Relaxed structures from a DFT study of Ir on Cu's site in Cu2O (Pn-3m)

They can include metastable forms and reference structures, such as a clean host or a free molecule. Learned potentials proposed many of the starting structures, and made any amorphous part.

A periodic cell (Cu35IrO18, charge +2, atomic moments summing to 2 μB), relaxed in r2SCAN:
54
Lattice="0 -4.2466 -8.4931 -8.4931 0 4.2466 -4.2466 8.4931 0" pbc="T T T"
O -3.243 1.095 -7.489
Cu -4.213 -2.168 -6.484
Cu -4.254 2.281 -6.505
Cu -6.226 4.234 -6.534
Cu -2.191 0.036 -6.425
O -5.271 -1.114 -5.409
O -1.112 -1.044 -5.401
O -5.249 3.267 -5.311
O -9.545 3.269 -5.227
Cu -6.306 -2.12 -4.264
Cu -4.262 -0.02 -4.327
Cu -6.323 2.186 -4.286
Ir -8.486 -4.241 -4.245
Cu -2.103 -2.054 -4.231
Cu -8.418 -0.004 -4.241
Cu -2.123 2.12 -4.246
Cu -10.749 2.296 -4.228
Cu -8.478 4.322 -4.169
Cu -4.184 4.266 -4.199
O -7.388 1.124 -3.229
O -3.261 1.086 -3.248
O -7.305 -3.15 -3.107
O -7.35 5.352 -3.145
Cu -6.399 -0.012 -2.178
Cu -2.217 -0.011 -2.2
Cu -4.303 2.13 -2.153
Cu -8.444 -2.089 -2.129
Cu -8.433 2.116 -2.096
Cu -6.338 4.259 -2.069
Cu -4.29 6.339 -2.12
Cu -8.49 6.369 -2.125
Cu -10.52 4.252 -2.043
O -5.383 -1.105 -1.105
O -5.42 7.404 -1.137
O -5.345 3.125 -1.019
O -9.477 3.153 -0.997
Cu -4.25 -0.077 -0.085
Cu -8.544 -0.022 -0.051
Cu -1.983 1.958 -0.018
Cu -6.412 2.063 0.036
Cu -4.317 4.255 -0.006
Cu -10.63 6.302 -0.017
Cu -6.425 6.372 0.012
Cu -8.476 4.263 0.08
O -3.182 0.975 0.973
O -7.482 0.979 1.062
O -11.623 5.293 1.152
O -7.46 5.36 1.151
Cu -6.368 4.245 2.119
Cu -10.545 4.216 2.18
Cu -8.512 6.415 2.227
Cu -6.504 0.015 2.287
Cu -8.473 1.97 2.257
O -9.488 3.156 3.239

A periodic cell (Cu35IrO18, atomic moments summing to 2 μB), relaxed in r2SCAN with forces of up to 0.11 eV/Å left:
54
Lattice="0 -4.2466 -8.4931 -8.4931 0 4.2466 -4.2466 8.4931 0" pbc="T T T"
O -3.221 1.087 -7.462
Cu -4.206 -2.157 -6.451
Cu -4.24 2.287 -6.486
Cu -6.224 4.235 -6.497
Cu -2.172 0.014 -6.42
O -5.243 -1.068 -5.401
O -1.109 -1.082 -5.403
O -9.539 3.262 -5.256
O -5.241 3.258 -5.269
Cu -6.288 -2.093 -4.289
Cu -8.445 -0.003 -4.258
Cu -4.239 0.013 -4.307
Cu -6.318 2.174 -4.262
Ir -8.487 -4.243 -4.246
Cu -2.113 -2.087 -4.244
Cu -10.746 2.295 -4.232
Cu -8.454 4.295 -4.204
Cu -4.187 4.281 -4.173
O -7.391 1.094 -3.239
O -3.252 1.117 -3.219
O -7.369 5.338 -3.15
O -7.252 -3.121 -3.114
Cu -8.484 -2.136 -2.169
Cu -6.381 -0.01 -2.175
Cu -2.209 0.022 -2.18
Cu -4.243 -2.124 -2.126
Cu -8.435 2.109 -2.132
Cu -4.3 2.139 -2.115
Cu -10.521 4.227 -2.067
Cu -6.349 4.259 -2.073
Cu -4.248 6.387 -2.079
O -5.362 -1.091 -1.099
O -5.476 7.374 -1.131
O -9.485 3.128 -1.027
O -5.343 3.154 -1.008
Cu -8.545 -0.035 -0.076
Cu -4.277 -0.047 -0.045
Cu -1.986 1.958 -0.014
Cu -10.615 2.122 -0.001
Cu -6.415 2.071 0.012
Cu -4.289 4.255 0.01
Cu -10.62 6.334 -0.006
Cu -6.447 6.343 0.036
Cu -8.496 4.233 0.055
O -7.491 0.987 1.021
O -3.189 0.984 1.006
O -7.489 5.313 1.146
O -11.626 5.331 1.153
Cu -6.368 4.245 2.12
Cu -8.493 1.961 2.237
Cu -10.559 4.234 2.167
Cu -8.523 6.403 2.196
Cu -6.507 0.011 2.25
O -9.511 3.164 3.211

A periodic cell (Cu35IrO18, charge -2), relaxed in r2SCAN with forces of up to 0.20 eV/Å left:
54
Lattice="0 -4.2466 -8.4931 -8.4931 0 4.2466 -4.2466 8.4931 0" pbc="T T T"
O -3.199 1.083 -7.474
Cu -4.202 2.314 -6.475
Cu -6.091 4.275 -6.504
Cu -4.236 -2.137 -6.426
Cu -2.208 0.005 -6.395
O -5.283 -1.022 -5.421
O -1.188 -1.058 -5.309
O -9.461 3.19 -5.329
O -5.276 3.178 -5.209
Cu -6.378 -2.114 -4.397
Cu -8.512 -0.004 -4.309
Cu -4.267 -0.007 -4.276
Cu -2.19 -2.105 -4.195
Cu -2.153 2.05 -4.231
Cu -6.361 2.097 -4.229
Cu -10.726 2.366 -4.207
Cu -8.436 4.225 -4.236
Cu -4.23 4.261 -4.178
Ir -8.322 -4.118 -4.13
O -7.441 1.013 -3.22
O -3.248 1.046 -3.161
O -7.449 5.298 -3.125
O -7.119 -2.894 -2.905
Cu -8.542 -2.096 -2.084
Cu -6.359 0.001 -2.138
Cu -2.119 0.05 -2.1
Cu -8.478 2.043 -2.119
Cu -4.289 2.126 -2.11
Cu -10.607 4.12 -2.117
Cu -6.378 4.247 -2.077
Cu -8.491 6.389 -2.082
Cu -4.209 6.434 -2.097
O -5.34 7.435 -1.079
O -5.287 -1.012 -1.048
O -9.539 3.062 -1.029
O -5.326 3.175 -1.027
Cu -8.559 -0.028 -0.023
Cu -4.224 0.033 0.022
Cu -1.866 1.955 0.038
Cu -6.396 2.076 -0.008
Cu -8.506 4.2 -0.021
Cu -4.263 4.274 -0.015
Cu -10.58 6.413 0.01
Cu -6.347 6.408 0.039
O -7.453 0.995 1.01
O -7.452 5.302 1.003
O -3.141 1.044 1.08
O -11.66 5.377 1.067
Cu -6.381 4.253 2.042
Cu -10.612 4.288 2.098
Cu -8.468 6.361 2.093
Cu -6.488 0.04 2.318
Cu -8.457 1.979 2.251
O -9.571 3.21 3.12

A periodic cell (Cu35IrO18, charge -1, atomic moments summing to 1 μB), relaxed in r2SCAN:
54
Lattice="0 -4.2466 -8.4931 -8.4931 0 4.2466 -4.2466 8.4931 0" pbc="T T T"
O -3.216 1.087 -7.457
Cu -4.237 2.309 -6.493
Cu -6.18 4.247 -6.518
Cu -4.197 -2.161 -6.444
Cu -2.175 0.006 -6.425
O -5.237 -1.064 -5.405
O -1.12 -1.084 -5.399
O -9.536 3.267 -5.262
O -5.242 3.257 -5.249
Cu -6.282 -2.096 -4.3
Cu -8.457 -0.007 -4.26
Cu -4.237 0.019 -4.308
Cu -6.323 2.175 -4.253
Ir -8.486 -4.243 -4.246
Cu -2.12 -2.095 -4.244
Cu -2.122 2.121 -4.247
Cu -10.776 2.323 -4.245
Cu -8.429 4.272 -4.214
Cu -4.186 4.289 -4.169
O -7.4 1.089 -3.24
O -3.248 1.117 -3.215
O -7.221 -3.081 -3.088
O -7.374 5.33 -3.148
Cu -8.486 -2.138 -2.155
Cu -6.384 -0.008 -2.177
Cu -2.202 0.025 -2.171
Cu -4.244 -2.123 -2.125
Cu -8.44 2.106 -2.131
Cu -4.297 2.142 -2.116
Cu -10.531 4.223 -2.074
Cu -6.349 4.257 -2.071
Cu -4.247 6.388 -2.09
O -5.506 7.334 -1.155
O -5.358 -1.082 -1.101
O -9.489 3.127 -1.03
O -5.335 3.16 -1.006
Cu -8.547 -0.042 -0.079
Cu -4.299 -0.023 -0.039
Cu -1.952 1.924 -0.005
Cu -6.412 2.07 0.003
Cu -4.278 4.257 0.012
Cu -10.614 6.344 -0.004
Cu -6.451 6.343 0.048
Cu -8.498 4.227 0.058
O -7.49 0.988 1.001
O -3.19 0.978 1.01
O -11.616 5.334 1.151
O -7.494 5.308 1.151
Cu -6.367 4.244 2.121
Cu -8.495 1.94 2.243
Cu -10.558 4.242 2.171
Cu -8.53 6.407 2.189
Cu -6.545 0.003 2.268
O -9.517 3.163 3.206

A periodic cell (Cu35IrO18, charge +1, atomic moments summing to 1 μB), relaxed in r2SCAN with forces of up to 0.10 eV/Å left:
54
Lattice="0 -4.2466 -8.4931 -8.4931 0 4.2466 -4.2466 8.4931 0" pbc="T T T"
O -3.249 1.102 -7.485
Cu -4.21 -2.175 -6.488
Cu -4.253 2.321 -6.533
Cu -6.21 4.244 -6.537
Cu -2.189 0.041 -6.43
O -5.275 -1.123 -5.418
O -1.116 -1.058 -5.423
O -5.236 3.281 -5.306
O -9.552 3.272 -5.221
Cu -6.294 -2.127 -4.258
Cu -2.109 -2.067 -4.251
Cu -4.277 -0.018 -4.336
Cu -6.317 2.194 -4.295
Ir -8.486 -4.243 -4.246
Cu -8.418 -0.002 -4.248
Cu -2.123 2.121 -4.247
Cu -10.774 2.314 -4.231
Cu -8.471 4.314 -4.168
Cu -4.18 4.281 -4.182
O -3.293 1.11 -3.269
O -7.377 1.123 -3.241
O -7.256 -3.156 -3.074
O -7.351 5.35 -3.149
Cu -6.394 -0.011 -2.177
Cu -2.25 0.006 -2.239
Cu -8.442 -2.107 -2.143
Cu -8.417 2.112 -2.102
Cu -4.32 2.134 -2.145
Cu -6.342 4.257 -2.069
Cu -8.49 6.368 -2.125
Cu -4.29 6.361 -2.104
Cu -10.483 4.241 -2.008
O -5.472 7.412 -1.171
O -5.381 -1.105 -1.1
O -9.446 3.133 -0.976
O -5.356 3.125 -1.006
Cu -4.255 -0.07 -0.085
Cu -8.552 -0.036 -0.068
Cu -1.953 1.934 -0.02
Cu -6.417 2.053 0.045
Cu -4.317 4.253 0.001
Cu -10.625 6.314 0.002
Cu -6.436 6.378 0.008
Cu -8.461 4.263 0.089
O -3.175 0.975 0.968
O -7.495 0.964 1.056
O -11.621 5.307 1.175
O -7.457 5.369 1.162
Cu -6.368 4.245 2.12
Cu -10.547 4.209 2.183
Cu -8.518 6.423 2.233
Cu -6.518 0.006 2.288
Cu -8.475 1.929 2.282
O -9.481 3.149 3.234

A periodic cell (Cu35IrO18, charge +1, atomic moments summing to 3 μB), relaxed in r2SCAN:
54
Lattice="0 -4.2466 -8.4931 -8.4931 0 4.2466 -4.2466 8.4931 0" pbc="T T T"
O -3.236 1.094 -7.475
Cu -4.245 -2.165 -6.453
Cu -4.26 2.254 -6.464
Cu -6.257 4.246 -6.492
Cu -2.192 0.022 -6.422
O -5.297 -1.11 -5.382
O -1.112 -1.054 -5.397
O -5.261 3.263 -5.285
O -9.523 3.251 -5.248
Cu -6.343 -2.137 -4.272
Cu -4.272 -0.011 -4.324
Cu -6.327 2.178 -4.261
Ir -8.487 -4.242 -4.246
Cu -2.115 -2.059 -4.236
Cu -8.434 -0.006 -4.247
Cu -10.728 2.274 -4.237
Cu -8.45 4.3 -4.191
Cu -4.188 4.266 -4.188
O -3.264 1.094 -3.251
O -7.398 1.105 -3.225
O -7.311 -3.169 -3.098
O -7.357 5.35 -3.145
Cu -6.397 -0.014 -2.172
Cu -2.213 0.021 -2.196
Cu -8.481 -2.129 -2.137
Cu -4.244 -2.124 -2.124
Cu -8.437 2.112 -2.103
Cu -4.296 2.132 -2.147
Cu -10.52 4.225 -2.052
Cu -6.338 4.261 -2.074
Cu -4.253 6.378 -2.109
O -5.376 -1.103 -1.103
O -5.417 7.424 -1.147
O -9.471 3.149 -0.997
O -5.333 3.142 -1.023
Cu -4.278 -0.054 -0.058
Cu -8.543 -0.02 -0.062
Cu -2.002 1.98 -0.01
Cu -10.615 2.122 -0.002
Cu -6.406 2.067 0.01
Cu -4.299 4.256 -0.001
Cu -10.621 6.308 -0.012
Cu -6.389 6.388 0.021
Cu -8.465 4.256 0.074
O -7.472 0.984 1.037
O -3.203 0.996 0.996
O -11.624 5.303 1.149
O -7.434 5.355 1.126
Cu -6.367 4.245 2.12
Cu -6.474 0 2.244
Cu -8.473 1.997 2.213
Cu -10.543 4.228 2.174
Cu -8.482 6.41 2.199
O -9.496 3.159 3.224

A periodic cell (Cu35IrO18, charge -1, atomic moments summing to 1 μB), relaxed in r2SCAN with forces of up to 0.17 eV/Å left:
54
Lattice="0 -4.2466 -8.4931 -8.4931 0 4.2466 -4.2466 8.4931 0" pbc="T T T"
O -3.151 0.985 -7.326
Cu -4.252 2.247 -6.488
Cu -6.206 4.2 -6.519
Cu -4.258 -2.095 -6.346
Cu -2.164 -0.059 -6.175
O -5.342 -0.982 -5.329
O -5.26 3.21 -5.24
O -1.147 -1.144 -5.071
Cu -8.682 4.011 -4.406
Cu -6.403 -2.054 -4.251
Cu -10.796 2.169 -4.259
Cu -8.476 0.001 -4.206
Cu -6.339 2.144 -4.194
Cu -2.344 -2.202 -4.087
Cu -4.243 -0.059 -4.129
Cu -2.141 1.988 -4.081
Cu -4.275 4.305 -4.123
O -7.792 5.097 -3.284
O -7.418 1.067 -3.14
O -7.369 -3.065 -3.034
O -3.135 0.886 -2.979
Cu -6.523 4.244 -2.2
Cu -6.37 -0.02 -2.065
Cu -8.526 2.08 -2.053
Cu -4.224 2.09 -2.093
Cu -8.681 6.252 -2.143
Cu -10.667 4.18 -2.039
O -6.098 6.53 -1.974
Cu -8.526 -2.127 -1.937
Cu -1.793 0.033 -1.767
Cu -4.182 6.721 -1.771
O -5.288 3.294 -1.16
O -5.329 -1.103 -0.985
O -9.638 3.078 -0.953
Cu -6.333 2.228 -0.058
Cu -8.471 4.25 -0.082
Cu -4.19 -0.034 0.012
Cu -1.986 1.97 -0.006
Cu -4.25 4.289 0.014
Cu -6.013 6.676 0.027
Ir -4.252 8.472 -0.007
Cu -8.529 0.005 0.136
Cu -10.699 6.347 0.08
O -7.286 5.358 0.822
O -7.371 1.153 1.026
O -3.192 1.068 1.106
O -11.795 5.407 1.234
Cu -8.462 6.261 1.916
Cu -6.33 4.308 1.998
Cu -6.536 -0.041 2.204
Cu -10.67 4.283 2.17
Cu -8.5 1.997 2.264
O -9.637 7.189 2.981
O -9.556 3.227 3.206

A periodic cell (Cu35IrO18, charge -2), relaxed in r2SCAN with forces of up to 0.17 eV/Å left:
54
Lattice="0 -4.2466 -8.4931 -8.4931 0 4.2466 -4.2466 8.4931 0" pbc="T T T"
O -3.123 1.028 -7.297
Cu -6.242 4.27 -6.474
Cu -4.249 2.253 -6.433
Cu -4.284 -2.016 -6.345
Cu -2.107 -0.053 -6.215
O -5.344 -0.922 -5.302
O -5.281 3.235 -5.214
O -1.07 -1.12 -5.118
Cu -8.642 3.989 -4.47
Cu -6.393 -2.081 -4.311
Cu -10.872 2.244 -4.309
Ir -8.506 -4.205 -4.243
Cu -2.251 -2.24 -4.205
Cu -8.456 0.025 -4.247
Cu -4.208 0.01 -4.153
Cu -6.313 2.095 -4.2
Cu -2.081 2.033 -4.14
Cu -4.298 4.36 -4.126
O -7.671 5.051 -3.379
O -7.344 0.981 -3.13
O -7.291 -3.077 -3.042
O -3.082 0.958 -3.029
Cu -6.442 4.185 -2.276
Cu -8.459 6.227 -2.158
Cu -6.255 -0.078 -2.067
Cu -8.434 2.031 -2.057
Cu -4.148 2.144 -2.101
Cu -10.564 4.186 -2.078
Cu -8.492 -2.141 -1.993
O -6.36 6.718 -1.883
Cu -4.307 6.765 -1.803
Cu -1.771 0.152 -1.725
O -5.222 3.327 -1.156
O -5.185 -1.145 -1.004
O -9.535 3.088 -1.002
Cu -6.302 2.265 -0.084
Cu -8.387 4.258 -0.109
Cu -4.144 0.012 0.009
Cu -1.982 2.075 0.007
Cu -4.194 4.349 0.006
Cu -8.473 0.045 0.088
Cu -10.655 6.41 0.053
Cu -5.978 6.767 0.072
O -7.246 5.396 0.808
O -7.375 1.232 0.99
O -3.212 1.159 1.115
O -11.84 5.529 1.184
Cu -8.439 6.301 1.881
Cu -6.311 4.367 2.01
Cu -6.615 0.005 2.229
Cu -8.518 2.08 2.237
Cu -10.722 4.414 2.154
O -9.646 7.207 2.921
O -9.595 3.34 3.152

A periodic cell (Cu35IrO18, charge -2, atomic moments summing to 2 μB), relaxed in r2SCAN with forces of up to 0.11 eV/Å left:
54
Lattice="0 -4.2466 -8.4931 -8.4931 0 4.2466 -4.2466 8.4931 0" pbc="T T T"
O -3.137 1.046 -7.314
Cu -4.242 2.319 -6.494
Cu -6.179 4.29 -6.525
Cu -4.224 -2.025 -6.387
Cu -2.134 -0.022 -6.201
O -5.324 -0.951 -5.347
O -5.261 3.264 -5.242
O -1.112 -1.099 -5.103
Cu -8.664 3.966 -4.492
Cu -6.359 -2.04 -4.26
Cu -10.87 2.246 -4.309
Ir -8.486 -4.191 -4.239
Cu -2.277 -2.251 -4.188
Cu -8.42 0.048 -4.219
Cu -4.213 -0.043 -4.154
Cu -6.296 2.143 -4.2
Cu -2.101 2.008 -4.125
Cu -4.299 4.371 -4.12
O -7.705 5.008 -3.395
O -7.313 1.023 -3.117
O -7.275 -3.013 -2.991
O -3.11 0.929 -3.027
Cu -6.47 4.171 -2.264
Cu -8.471 6.213 -2.155
Cu -4.163 2.127 -2.1
Cu -6.265 -0.072 -2.045
Cu -8.433 2.035 -2.039
Cu -10.572 4.219 -2.038
O -6.34 6.64 -1.978
Cu -8.462 -2.066 -1.941
Cu -1.786 0.134 -1.753
Cu -4.306 6.763 -1.805
O -5.233 3.309 -1.153
O -5.206 -1.159 -0.991
O -9.562 3.071 -0.988
Cu -8.404 4.257 -0.125
Cu -4.111 -0.022 -0.019
Cu -1.94 2.057 -0.022
Cu -6.303 2.274 -0.046
Cu -4.213 4.342 0.007
Cu -6.03 6.759 0.037
Cu -8.508 0.054 0.116
Cu -10.677 6.405 0.067
O -7.263 5.388 0.804
O -7.387 1.235 1.014
O -3.165 1.142 1.068
O -11.831 5.502 1.215
Cu -8.454 6.302 1.872
Cu -6.309 4.362 1.996
Cu -6.614 0.013 2.216
Cu -10.704 4.386 2.17
Cu -8.501 2.072 2.274
O -9.684 7.203 2.904
O -9.549 3.348 3.183

A periodic cell (Cu35IrO18, charge -1, atomic moments summing to 1 μB), relaxed in r2SCAN with forces of up to 0.16 eV/Å left:
54
Lattice="0 -4.2466 -8.4931 -8.4931 0 4.2466 -4.2466 8.4931 0" pbc="T T T"
O -3.147 1.048 -7.328
Cu -4.247 2.294 -6.476
Cu -6.204 4.268 -6.504
Cu -4.232 -2.035 -6.377
Cu -2.126 -0.023 -6.229
O -5.311 -0.952 -5.33
O -5.259 3.258 -5.24
O -1.093 -1.114 -5.149
Cu -8.653 4.021 -4.447
Cu -6.359 -2.054 -4.274
Cu -10.846 2.229 -4.302
Cu -2.243 -2.238 -4.198
Cu -8.432 0.031 -4.218
Cu -4.207 -0.005 -4.161
Cu -6.294 2.135 -4.203
Cu -2.091 2.045 -4.144
Cu -4.275 4.372 -4.136
O -7.654 5.055 -3.362
O -7.302 -3.078 -3.061
O -7.325 1.021 -3.129
O -3.095 0.965 -3.042
Cu -6.452 4.167 -2.248
Cu -8.468 6.227 -2.16
Cu -6.257 -0.071 -2.08
Cu -8.431 2.047 -2.054
Cu -4.167 2.138 -2.106
Cu -10.565 4.209 -2.066
Cu -8.467 -2.116 -1.991
O -6.315 6.709 -1.91
Cu -4.324 6.746 -1.822
Cu -1.795 0.156 -1.75
O -5.246 3.29 -1.133
O -5.201 -1.151 -1.014
O -9.538 3.1 -0.998
Cu -8.404 4.263 -0.078
Cu -4.128 -0.02 -0.014
Ir -0.022 0.027 -0.012
Cu -1.968 2.058 -0.004
Cu -6.324 2.251 -0.036
Cu -4.225 4.338 0.006
Cu -8.52 0.042 0.09
Cu -10.65 6.391 0.051
Cu -6.026 6.742 0.054
O -7.271 5.398 0.852
O -7.416 1.208 1.021
O -3.176 1.123 1.081
O -11.813 5.511 1.205
Cu -8.471 6.311 1.912
Cu -6.311 4.354 2.023
Cu -6.609 0.007 2.209
Cu -10.7 4.384 2.165
Cu -8.523 2.082 2.255
O -9.675 7.246 2.951
O -9.569 3.328 3.189

A periodic cell (Cu79IrO40, charge +2, atomic moments summing to 2.1 μB), relaxed in r2SCAN:
120
Lattice="4.2466 8.4931 8.4931 8.4931 -4.2466 8.4931 4.2466 8.4931 -8.4931" pbc="T T T"
Cu 6.385 6.369 -4.237
Cu 4.26 8.517 -4.218
Cu 6.381 10.611 -4.243
O 5.267 5.329 -3.221
O 5.323 9.574 -3.157
Cu 6.326 4.248 -2.172
Cu 2.153 4.297 -2.152
Cu 4.225 6.402 -2.154
Cu 8.468 6.378 -2.155
Cu 6.38 8.502 -2.099
Cu 8.501 10.597 -2.122
O 3.201 3.21 -1.104
O 7.441 7.424 -1.052
O 7.404 11.649 -1.084
Ir 0.001 0 0.001
Cu 2.19 2.187 0.034
Cu 8.468 4.215 -0.048
Cu 4.269 4.251 -0.03
Cu 10.772 6.211 -0.013
Cu 6.385 6.357 0.004
Cu 4.248 8.492 0.001
Cu 8.492 8.498 0
Cu 6.361 10.586 0
Cu 8.455 12.712 -0.017
O 9.562 5.253 0.998
O 9.499 13.809 1.019
O 1.161 1.142 1.136
O 5.357 1.058 1.109
O 5.323 5.29 1.056
O 5.317 9.524 1.081
O 9.551 9.562 1.056
Cu 10.78 4.244 1.945
Cu 8.488 15.021 1.97
Cu 4.272 2.123 2.14
Cu 6.394 4.249 2.126
Cu 2.14 4.25 2.128
Cu 8.52 6.314 2.08
Cu 4.245 6.35 2.105
Cu 6.385 8.462 2.134
Cu 10.6 8.511 2.136
Cu 8.482 10.605 2.128
Cu 10.579 12.777 2.093
Cu 2.181 0.027 2.178
Cu 8.488 2.109 2.155
Cu 12.761 6.384 2.174
O 11.63 11.692 3.148
O 3.223 -1.067 3.22
O 3.194 3.18 3.188
O 7.445 3.194 3.203
O 11.715 3.237 3.171
O 7.47 7.386 3.155
O 11.649 7.432 3.192
O 7.408 11.632 3.21
Cu 8.531 0.013 4.245
Cu 10.635 2.179 4.219
Cu 4.27 4.233 4.248
Cu 6.4 6.339 4.217
Cu 4.234 8.469 4.22
Cu 8.505 8.476 4.21
Cu 12.716 8.504 4.243
Cu 10.595 10.612 4.22
Cu 8.455 12.725 4.25
Cu 12.689 12.758 4.206
Cu 4.296 -0.021 4.286
Cu 6.392 2.123 4.272
Cu 8.483 4.258 4.282
Cu 10.586 6.398 4.275
Cu 6.352 10.56 4.275
O 5.356 1.045 5.345
O 9.579 1.107 5.283
O 5.336 5.306 5.3
O 9.517 5.349 5.337
O 5.272 9.504 5.324
O 9.542 9.541 5.289
O 13.794 9.556 5.303
O 13.763 13.802 5.274
Cu 4.227 6.356 6.32
Cu 8.499 10.627 6.337
Cu 14.806 12.71 6.315
Cu 6.408 -0.039 6.401
Cu 8.505 2.135 6.365
Cu 6.387 4.229 6.356
Cu 10.604 4.275 6.359
Cu 8.466 6.417 6.413
Cu 12.744 6.388 6.389
Cu 10.592 8.487 6.367
Cu 14.849 8.487 6.362
Cu 12.715 10.611 6.352
Cu 8.501 -2.28 6.525
Cu 6.207 8.494 6.549
O 7.438 3.179 7.436
O 11.672 3.215 7.413
O 11.664 7.447 7.436
O 15.828 11.598 7.359
O 11.63 11.674 7.385
O 7.488 -1.069 7.476
O 7.424 7.482 7.493
Cu 8.532 0.028 8.51
Cu 6.371 2.124 8.493
Cu 10.627 2.153 8.494
Cu 8.499 4.24 8.492
Cu 10.603 6.38 8.489
Cu 6.216 6.527 8.507
Cu 8.519 8.517 8.541
Cu 12.719 8.486 8.521
Cu 10.617 10.611 8.492
Cu 14.797 10.551 8.459
O 9.548 5.313 9.547
O 9.584 1.09 9.577
O 13.787 9.527 9.596
Cu 8.486 2.142 10.615
Cu 10.61 4.236 10.593
Cu 12.764 6.335 10.649
Cu 8.52 6.358 10.65
Cu 14.834 8.441 10.644
Cu 10.659 8.484 10.667
O 11.667 3.164 11.652
O 11.72 7.407 11.716
Cu 10.607 2.128 12.736
Cu 10.603 6.366 12.733

A periodic cell (Cu79IrO40, atomic moments summing to 2 μB), relaxed in r2SCAN:
120
Lattice="4.2466 8.4931 8.4931 8.4931 -4.2466 8.4931 4.2466 8.4931 -8.4931" pbc="T T T"
Cu 6.386 6.358 -4.228
Cu 4.259 8.505 -4.216
Cu 6.404 10.626 -4.237
O 5.281 5.321 -3.196
O 5.332 9.573 -3.175
Cu 6.348 4.245 -2.15
Cu 4.231 6.393 -2.135
Cu 8.461 6.382 -2.148
Cu 6.38 8.505 -2.105
Cu 8.491 10.613 -2.11
O 3.22 3.236 -1.137
O 7.41 11.677 -1.069
O 7.432 7.429 -1.047
Ir 0.002 0.001 0.001
Cu 6.37 2.124 0.001
Cu 2.198 2.196 -0.026
Cu 8.468 4.216 -0.021
Cu 4.267 4.259 -0.029
Cu 10.743 6.226 -0.008
Cu 6.374 6.364 0.01
Cu 4.248 8.493 0
Cu 8.499 8.491 0.002
Cu 6.371 10.601 0.001
Cu 8.471 12.727 0.001
O 9.543 5.267 1.029
O 9.53 13.805 1.038
O 1.242 1.13 1.117
O 5.332 1.077 1.098
O 5.311 5.3 1.066
O 5.318 9.535 1.067
O 9.562 9.551 1.058
Cu 10.745 4.238 1.994
Cu 8.501 15.03 1.969
Cu 2.155 4.258 2.131
Cu 6.384 4.26 2.134
Cu 8.506 6.337 2.097
Cu 12.747 6.323 2.094
Cu 4.233 6.352 2.121
Cu 6.377 8.468 2.121
Cu 10.61 8.477 2.115
Cu 8.493 10.598 2.124
Cu 10.595 12.758 2.1
Cu 2.209 0.005 2.192
Cu 8.483 2.122 2.165
Cu 4.285 2.157 2.154
Cu 6.351 12.686 2.168
O 11.67 7.384 3.145
O 11.645 11.67 3.149
O 3.241 -1.088 3.24
O 3.218 3.216 3.212
O 7.438 3.209 3.211
O 11.71 3.21 3.194
O 7.444 7.396 3.162
O 7.438 11.637 3.209
Cu 8.503 0.019 4.234
Cu 10.628 2.157 4.231
Cu 6.382 6.364 4.245
Cu 10.606 6.375 4.248
Cu 8.493 8.473 4.213
Cu 12.719 8.461 4.209
Cu 10.602 10.592 4.212
Cu 12.694 12.748 4.203
Cu 4.292 -0.009 4.29
Cu 6.384 2.147 4.28
Cu 4.269 4.279 4.286
Cu 8.494 4.264 4.279
Cu 6.359 10.582 4.262
Cu 8.482 12.721 4.259
O 5.34 1.07 5.344
O 9.548 1.102 5.283
O 9.544 5.341 5.33
O 5.317 5.357 5.349
O 5.279 9.53 5.301
O 9.548 9.529 5.282
O 13.77 9.525 5.282
O 13.746 13.827 5.253
Cu 10.636 0.055 6.324
Cu 8.504 10.618 6.327
Cu 12.702 10.583 6.34
Cu 14.78 12.737 6.302
Cu 6.392 -0.018 6.393
Cu 8.493 2.141 6.369
Cu 6.377 4.264 6.379
Cu 10.611 4.27 6.373
Cu 4.241 6.42 6.401
Cu 8.483 6.401 6.394
Cu 12.755 6.387 6.372
Cu 10.603 8.479 6.359
Cu 14.832 8.483 6.363
Cu 8.488 -2.289 6.526
Cu 6.245 8.503 6.5
O 7.426 3.189 7.435
O 11.671 3.205 7.428
O 11.677 7.44 7.427
O 15.748 11.613 7.378
O 11.654 11.664 7.395
O 7.458 -1.063 7.455
O 7.447 7.472 7.463
Cu 8.517 0.013 8.493
Cu 6.37 2.125 8.494
Cu 10.617 2.14 8.494
Cu 8.49 4.249 8.491
Cu 10.614 6.376 8.483
Cu 6.247 6.514 8.501
Cu 8.52 8.523 8.514
Cu 12.72 8.481 8.522
Cu 14.79 10.546 8.519
O 9.556 5.31 9.541
O 9.577 1.064 9.563
O 13.768 9.505 9.628
Cu 8.495 2.128 10.604
Cu 10.608 4.234 10.599
Cu 12.756 6.346 10.628
Cu 8.526 6.357 10.641
Cu 10.638 8.495 10.643
O 11.656 3.167 11.67
O 11.705 7.418 11.688
Cu 10.584 2.116 12.732
Cu 12.729 4.235 12.712
Cu 10.601 6.38 12.721
